First-principles data

Experiment gives CsAu (Pm-3m) a density of 7.065 g/cm³ (CsCl type) and a = 4.262 Å (diffraction). Within GGA-PBEsol, CsAu in Pm-3m is found to have a density ρ of 7.562 g/cc, a mean NN distance of 3.610 Å, a lattice parameter along the a axis of 4.169 Å and an average nearest-neighbor distance at the 8-coordinate Cs site of 3.610 Å.
SnZnCu₂La₂ in Pc was studied in GGA-PBEsol, where its density ρ equals 7.421 g/cc, its mean NN distance equals 2.632 Å, its lattice parameter along the a axis equals 6.210 Å, its unit-cell parameter b equals 6.448 Å, its unit cell dimension c equals 7.926 Å and its angle β between the conventional lattice vectors a and c equals 123.9 deg.
Within GGA-PBEsol, Sn₂Ga in Fm-3m is found to have a density ρ of 6.507 g/cc, a mean NN distance of 2.942 Å, a lattice parameter along the a axis of 6.793 Å and an average nearest-neighbor distance at the 8-coordinate Ga site of 2.942 Å.
SnC₇ in P-43m was studied in GGA-PBE, where its density ρ equals 5.167 g/cc, its mean NN distance equals 1.718 Å, its lattice parameter along the a axis equals 4.024 Å and its average nearest-neighbor distance at the 4-coordinate Sn site equals 1.952 Å.
AlHfCaSrO₆ in F-43m (-1.5% biaxial strain in the (001) plane) was studied in GGA-PBE, where its density ρ equals 5.898 g/cc, its mean NN distance equals 2.068 Å, its minimum distance from O to its nearest neighbors equals 1.858 Å, its distance from oxygen to the furthest atom in its first coordination sphere equals 2.067 Å and its perpendicular strain ε_⊥ along the (001) normal equals 1.003 %.
MoTiN₂ in Pmm2 was studied in GGA-PBEsol, where its density ρ equals 7.423 g/cc, its mean NN distance equals 2.130 Å, its lattice parameter along the a axis equals 2.752 Å, its unit-cell parameter b equals 2.845 Å, its unit cell dimension c equals 4.910 Å and its average nearest-neighbor distance at the 6-coordinate Mo site equals 2.146 Å.
Within GGA-PBE, TaSiC₂ in R3m is found to have a density ρ of 7.796 g/cc, a mean NN distance of 1.969 Å, a lattice parameter along the a axis of 3.210 Å, a unit cell dimension c of 16.68 Å and an average nearest-neighbor distance at the 4-coordinate Ta site of 2.086 Å.
BiLiGe₂P₄ in I-4 was studied in GGA-PBE, where its density ρ equals 4.266 g/cc, its mean NN distance equals 2.440 Å, its lattice parameter along the a axis equals 6.123 Å, its unit cell dimension c equals 10.07 Å and its average nearest-neighbor distance at the 4-coordinate Li site equals 2.532 Å.
Ga5Sb4Bi in Cm was studied in GGA-PBEsol, where its density ρ equals 5.938 g/cc, its mean NN distance equals 2.652 Å, its lattice parameter along the a axis equals 7.539 Å, its unit-cell parameter b equals 4.369 Å, its unit cell dimension c equals 17.91 Å and its angle β between the conventional lattice vectors a and c equals 98.02 deg.
Ga₆Hf₂C in Fm-3m was studied in GGA-PBEsol, where its density ρ equals 9.143 g/cc, its lattice parameter along the a axis equals 8.301 Å and its average nearest-neighbor distance at the 12-coordinate Hf site equals 2.936 Å.
AlGa2N3 in P-3m1 was studied in GGA-PBE, where its density ρ equals 6.197 g/cc, its mean NN distance equals 2.092 Å, its lattice parameter along the a axis equals 2.974 Å, its unit cell dimension c equals 7.292 Å and its average nearest-neighbor distance at the 6-coordinate Ga site equals 2.123 Å.
Measurements on WO2 (P21/c) find a density of 10.8 g/cm³. Within GGA-PBEsol, rutile WO₂ is found to have a density ρ of 10.86 g/cc, a mean NN distance of 1.970 Å, a lattice parameter along the a axis of 4.964 Å, a unit cell dimension c of 2.679 Å and an average nearest-neighbor distance at the 6-coordinate W site of 2.018 Å.
HgTlCl₃ in Pm-3m was studied in r²SCAN, where its density ρ equals 5.829 g/cc, its mean NN distance equals 2.849 Å, its lattice parameter along the a axis equals 5.262 Å and its average nearest-neighbor distance at the 12-coordinate Tl site equals 3.720 Å.
Nb₂SrBaO₆ in Fm-3m (+0.5% biaxial strain in the (001) plane) was studied in LDA, where its density ρ equals 6.457 g/cc, its mean NN distance equals 2.176 Å, its minimum distance from Nb to its nearest neighbors equals 2.002 Å, its distance from niobium to the furthest atom in its first coordination sphere equals 2.017 Å and its perpendicular strain ε_⊥ along the (001) normal equals -0.268 %.
Within GGA-PBEsol, ZnMn in Pm-3m (+1% biaxial strain in the (110) plane) is found to have a density ρ of 7.748 g/cc, a mean NN distance of 2.545 Å, a minimum distance from Zn to its nearest neighbors of 2.545 Å, a distance from zinc to the furthest atom in its first coordination sphere of 2.572 Å and a perpendicular strain ε_⊥ along the (110) normal of -0.573 %.
Li2SnCl6 in Fm-3m was studied in GGA-PBEsol, where its density ρ equals 2.553 g/cc, its mean NN distance equals 2.642 Å, its lattice parameter along the a axis equals 9.649 Å and its average nearest-neighbor distance at the 12-coordinate Li site equals 3.411 Å.
Within GGA-PBE, Ni₃CoGe₄ in R3 is found to have a density ρ of 8.381 g/cc, a mean NN distance of 2.435 Å, a lattice parameter along the a axis of 6.655 Å, a unit cell dimension c of 8.144 Å and an average nearest-neighbor distance at the 13-coordinate Ge site of 2.704 Å.
Within GGA-PBE, NbAlO₄ in Pmma is found to have a density ρ of 3.801 g/cc, a mean NN distance of 1.906 Å, a lattice parameter along the a axis of 7.383 Å, a unit-cell parameter b of 3.074 Å, a unit cell dimension c of 7.079 Å and an average nearest-neighbor distance at the 7-coordinate Al site of 2.113 Å.
Within GGA-PBE, WZrLi₂O₆ in R3 is found to have a density ρ of 5.780 g/cc, a mean NN distance of 1.968 Å, a lattice parameter along the a axis of 5.224 Å, a unit cell dimension c of 14.03 Å and an average nearest-neighbor distance at the 6-coordinate Zr site of 2.116 Å.
Pb₃Si₃N₈ in P-6 was studied in GGA-PBE, where its density ρ equals 6.841 g/cc, its mean NN distance equals 1.865 Å, its lattice parameter along the a axis equals 8.443 Å, its unit cell dimension c equals 3.216 Å and its average nearest-neighbor distance at the 4-coordinate Pb site equals 2.160 Å.
NiCoMo₂ in Pmmm was studied in GGA-PBE, where its density ρ equals 9.869 g/cc, its mean NN distance equals 2.617 Å, its lattice parameter along the a axis equals 2.639 Å, its unit-cell parameter b equals 3.742 Å, its unit cell dimension c equals 5.273 Å and its average nearest-neighbor distance at the 14-coordinate Mo site equals 2.793 Å.
In the lab, unstrained PtSb2 (geversite, Pa-3) shows a density of 10.91 g/cm³ (from X-ray cell). Within r²SCAN, pyrite-type PtSb₂ in Pa-3 (+2% biaxial strain in the (001) plane) is found to have a density ρ of 10.28 g/cc, a mean NN distance of 2.706 Å, a minimum distance from Pt to its nearest neighbors of 2.706 Å, a distance from platinum to the furthest atom in its first coordination sphere of 2.737 Å and a perpendicular strain ε_⊥ along the (001) normal of -0.845 %.
Within LDA, Al₂CrMn in Fm-3m is found to have a density ρ of 5.352 g/cc, a mean NN distance of 2.531 Å, a lattice parameter along the a axis of 5.845 Å and an average nearest-neighbor distance at the 8-coordinate Al site of 2.531 Å.
NaAuAs in P63/mmc was studied in r²SCAN, where its density ρ equals 7.199 g/cc, its mean NN distance equals 2.736 Å, its lattice parameter along the a axis equals 4.274 Å, its unit cell dimension c equals 8.599 Å and its average nearest-neighbor distance at the 3-coordinate Au site equals 2.468 Å.
Experiment gives C (Fd-3m) a density of 3.51 g/cm³ (cubic) and a = 3.57 Å (diamond). cubic diamond (C) was studied in GGA-PBEsol, where its density ρ equals 3.544 g/cc, its mean NN distance equals 1.540 Å, its lattice parameter along the a axis equals 3.558 Å and its average nearest-neighbor distance at the 4-coordinate C site equals 1.540 Å.
Within LDA, AlInLaScO₆ in R3 is found to have a density ρ of 6.153 g/cc, a mean NN distance of 1.987 Å, a lattice parameter along the a axis of 5.363 Å, a unit cell dimension c of 13.71 Å and an average nearest-neighbor distance at the 6-coordinate In site of 2.212 Å.
Within GGA-PBEsol, NbTaNa₂O₆ in P4/mmm is found to have a density ρ of 5.620 g/cc, a mean NN distance of 2.132 Å, a lattice parameter along the a axis of 3.946 Å, a unit cell dimension c of 7.892 Å and an average nearest-neighbor distance at the 12-coordinate Na site of 2.790 Å.
Within GGA-PBEsol, LiMg6CrO8 in P4/mmm is found to have a density ρ of 3.766 g/cc, a mean NN distance of 2.030 Å, a lattice parameter along the a axis of 4.156 Å, a unit cell dimension c of 8.495 Å and an average nearest-neighbor distance at the 6-coordinate Cr site of 2.034 Å.
Mn₂PCl in P3m1 (spins alternating (11-20) planes) was studied in GGA-PBEsol, where its density ρ equals 5.067 g/cc and its mean NN distance equals 2.242 Å.
In experiments on SiO2 (P3121), the density is 2.65 g/cm³ (β-quartz (low-temperature form, trigonal), 293 K) and a = 4.98, c = 5.46 Å (diffraction). Within r²SCAN, alpha-quartz SiO₂ in P3₁21 is found to have a density ρ of 2.627 g/cc, a mean NN distance of 1.612 Å, a lattice parameter along the a axis of 4.925 Å, a unit cell dimension c of 5.423 Å and a shortest Si nearest-neighbor distance of 1.612 Å.
Within GGA-PBEsol, ZnPbSe₂ in R-3m is found to have a density ρ of 7.786 g/cc, a mean NN distance of 2.767 Å, a lattice parameter along the a axis of 3.986 Å, a unit cell dimension c of 20.02 Å and an average nearest-neighbor distance at the 6-coordinate Se site of 2.852 Å.
As measured, unstrained Cr2HgS4 (spinel, Fd-3m) has a density of 5.32 g/cm³. Within GGA-PBEsol, spinel Cr₂HgS₄ (+0.5% uniaxial strain along [001]) is found to have a density ρ of 5.464 g/cc, a mean NN distance of 2.400 Å, a minimum distance from Hg to its nearest neighbors of 2.498 Å, a distance from mercury to the furthest atom in its first coordination sphere of 2.498 Å and an average Poisson strain of -0.194 %.